Simulation summary

Compound & Symmetry & Case & measured & Method & Remark & Result \\
\hline
alpha-SnO & P4/nmm & sheet, 2 layers & SnO (P4/nmm): optical gap = 4.2 eV (nanostructure, 1 layer, electron energy-loss onset) & r²SCAN+D3(BJ) & - & theoretical VBM–CBM gap 1.24 eV \\
Cd₂Zn₃O₅ & Cm & - & - & MACE-MPA-0 (machine-learned potential) & - & formation enthalpy -1.38 eV atom⁻¹ \\
HfZr₂Ti₃N₆ & C2/m & (100) facet, 9.3 Å thick layer & - & DFT-r2SCAN & - & average nearest-neighbor distance 2.095 Å; vertical distance between the film's topmost and bottommost nuclei 7.721 Å; shortest interatomic distance 1.990 Å \\
Cs2Nb2I3Br3 & Amm2 & Se substituting for I (5-fold site), 1 in 9 & - & DFT (LDA) & - & a 5.811 Å; b 7.859 Å; lattice parameter c 13.91 Å; mean distance between the dopant and its 2 nearest neighbours 2.587 Å; volume change per atom -1.914 % \\
In5NP2As2 & R3m & - & - & DFT-PBE & - & volume per atom 25.5 Å³ per atom \\
WMoSi₄ & - & (100) surface slab, thickness ≈ 9 Å, indexed as {110} in the underlying tetragonal cell, V substituted for the outermost Mo & - & DFT-r2SCAN & - & net spin moment 0.19 μB per atom \\
TiInO₃ & R3c & - & - & RPBE & - & net spin moment 0.15 μB per atom \\
Bi₂SSeTe & R3m & freestanding sheet, 1-layer-thick film & - & MACE-MPA-0 (machine-learned potential) & doubtful: it includes the strain energy of another functional's geometry & formation enthalpy -0.35 eV atom⁻¹ \\
bcc In & - & substitutional cadmium, substituted fraction x = 1/32 & - & DFT-PBE & doubtful: it includes the strain energy of another functional's geometry & substitution energy E_sub -0.03 eV \\
Ti4CN3 & Cmmm & - & - & DFT-PBEsol & - & density of states within about 0.4 eV of the Fermi energy 0.362 states/eV per atom \\
SnGe4Te5 & Cm & - & - & SevenNet-l3i5 (machine-learned potential) & - & formation enthalpy -0.13 eV atom⁻¹ \\
cubic PbF₂ & - & (111) facet, 13.8 Å thick layer & - & rSCAN & - & valence band maximum below the vacuum level 7.03 eV \\
VCoSi & Pnma & (100) facet, 11.9 Å thick layer & - & DFT-PBE & - & density of states within about 0.2 eV of the Fermi energy 0.792 states/eV per atom \\
hexagonal ZnS & - & (10-10) facet, 10.0 Å thick layer & ZnS (zincblende, F-43m): electron affinity = 3.9 eV & WC & - & electron affinity 3.94 eV \\
zinc-blende GaP & F-43m & neutral Ga-on-P antisite, 32-atom cell, P-rich & - & DFT-PBEsol & - & E_f 3.50 eV \\
Cd₃Se₂Te & P3m1 & arsenic-on-tellurium substitution, substituted fraction x = 1/4 & - & DFT-HSE06 & doubtful & net spin magnetisation per cell 0.000 μB; maximum local spin moment 0.000 μB \\
cubic RbBH₄ & F-43m & (001) facet, 10.4 Å thick layer & - & DFT-PBEsol & - & theoretical VBM–CBM gap 5.76 eV \\
InGaS₃ & Cm & - & InGaS3 (P61): band gap = 2.73 eV (imaging spectroscopic ellipsometry) & r²SCAN+D3(BJ) & - & theoretical VBM–CBM gap 1.10 eV \\
TaMoS₂Te₂ & Cm & freestanding sheet, 2-layer stack & - & PBE+D3(BJ) & doubtful & work function Φ 5.02 eV \\
RuNiSi4 & P4/mmm & (101) surface, 15.9 Å film & - & DFT-r2SCAN & - & work function Φ 5.15 eV \\
CaHgF₄ & Cmmm & (010) facet, 11.1 Å thick layer & - & PBE+D3 & - & electron affinity 4.86 eV \\
WO₂ & - & (100) surface slab, about 10 Å thick, with selenium in place of the outermost oxygen & - & DFT-PBEsol & - & density of states within about 0.2 eV of the Fermi energy 0.499 states/eV per atom \\
VMo₃Te₄S₄ & Pm & - & - & vdW-DF-cx & doubtful: it includes the strain energy of another functional's geometry & formation enthalpy -0.60 eV atom⁻¹ \\
BaSrHfTiO₆ & Pmmm & - & - & r²SCAN0 & doubtful: it includes the strain energy of another functional's geometry & energy relative to the composition-weighted average of BaSrTi₂O₆ and BaSrHf₂O₆ in their Amm2 forms 17.39 meV/atom \\